First-principles data

Experiment gives Co (Fm-3m) a net moment of 1.75 μB/atom (extrapolated to 0 K, by extrapolation from cubic alloys). Within r2SCAN meta-GGA, fcc Co is found to have a total magnetic moment per atom of 1.84 μB per atom.

a LiTiGa6(001) slab (space group P4/mmm, #123) was studied in r2SCAN meta-GGA, where its E_vac − EF equals 3.11 eV.

Within r2SCAN meta-GGA, LaCo5Ge3 (space group Pnma) is found to have a largest atom-resolved magnetic moment of 1.68 μ_B, a net magnetization of 0.00 T, a modulus of the electron spin polarization P(EF) of 0.00 % and a FM stabilisation energy against the most favourable competing order of -8 meV per magnetic atom.

Within r2SCAN meta-GGA, Bi2NiMnO6 (space group P2_1/c, #14) is found to have a ρ_calc of 9.06 g cm⁻³ and a cohesive energy of the solid of 4.44 eV atom⁻¹.